DFT results

Calculations on InPtSi [Pnma] with TM yield a heat of formation of -0.35 eV per atom. Calculations on FePdSb [P4/nmm] with r²SCAN yield a DOS within ~0.2 eV of E_F of 0.654 states/eV per atom and a largest local magnetic moment (spin contribution) of 2.969 Bohr magnetons. Calculations on CrSbO4 [Cmmm] with CHGNet 0.3.0 (machine-learned potential) yield an incompressibility of 163 GPa. With HSE, we obtain for Ti4Nb5 [P-3m1] a mean atomic volume of 17.4 Å^3/atom. With HSE, we obtain for Ca2Co3Cd [R-3m] (spins 120° order) a net magnetic moment μ of 0.00 μB per atom. With HSE, we obtain for Co2Pd2Fe [I4mm] a calculated E_g of 0.00 eV. With SCAN+rVV10, we obtain for NbOI2 [C2/m] (remark: doubtful) a m_e* of 0.94 m₀. With HSE, we obtain for ZrTi2Pt [Ama2] a heat of formation of -0.63 eV per atom. With r²SCAN, we obtain for Ta2Ti3 [C2/m] a mass per unit volume of 9.551 g/cm³, a mean nearest-neighbour distance of 2.798 Å, a cell parameter a of 10.22 Å, a b-axis lattice constant of 3.326 Å, a c of 7.198 Å and a conventional unit-cell parameter β of 134.1 °. With r²SCAN, we obtain for NaCl-type GaTe a mean atomic volume of 25.1 Å^3/atom. As measured, GaTe (C2/m) has a volume of 29.94 Å³/atom (diffraction). With TM, we obtain for Sc6Ru3Au2 [Immm] a DOS within ~0.4 eV of E_F of 0.519 states/eV per atom. With optB88-vdW, we obtain for TaNbPd6 [P-6m2] a DOS within ~0.2 eV of E_F of 0.526 states/eV per atom.